Calculations on V3Fe2 (P4/mmm) with SevenNet-0 (machine-learned potential) yield an average volume per atom of 12.2 Å^3/atom. Calculations on cubic In<sub>3</sub>Ga (Pm-3m) with PET-OMAD-S (machine-learned potential) yield an average volume per atom of 23.8 Å^3/atom. With PET-OMat-S (machine-learned potential), we obtain for Y3RhGa3Si2 (P-62m) an average volume per atom of 19.4 Å^3/atom. With GGA-PBEsol, we obtain for Pd2NiTe2 (Ibam) an average volume per atom of 18.0 Å^3/atom. With r²SCAN, we obtain for tetragonal AgZn<sub>2</sub>GaS<sub>4</sub> (I-42m) an average volume per atom of 20.5 Å^3/atom. Calculations on tetragonal Mn<sub>3</sub>Ni (I4/mmm) with MEAM (force field) yield an average volume per atom of 12.1 Å^3/atom. Calculations on Sn2PbTeO4Br2 (Amm2) with r²SCAN yield an average volume per atom of 19.9 Å^3/atom. With HSE, we obtain for orthorhombic ZrTaAu<sub>8</sub> (Cmmm) an average volume per atom of 17.9 Å^3/atom. Experiment gives TiCu2Al (Fm-3m) a volume of 13.66 Å³/atom (diffraction). With GGA-PBEsol, we obtain for cubic TiCu<sub>2</sub>Al (Fm-3m) an average volume per atom of 13.2 Å^3/atom. With GGA-PBEsol, we obtain for hexagonal Hf<sub>3</sub>O (P6<sub>3</sub>22) an average volume per atom of 16.8 Å^3/atom. In experiments on PdTe (P63/mmc), the volume is 21.17 Å³/atom (diffraction). With r²SCAN, we obtain for kotulskite (palladium monotelluride) an average volume per atom of 21.8 Å^3/atom. Calculations on tetragonal Cs<sub>3</sub>TcO<sub>4</sub> (I-42m) with HSE yield an average volume per atom of 24.8 Å^3/atom.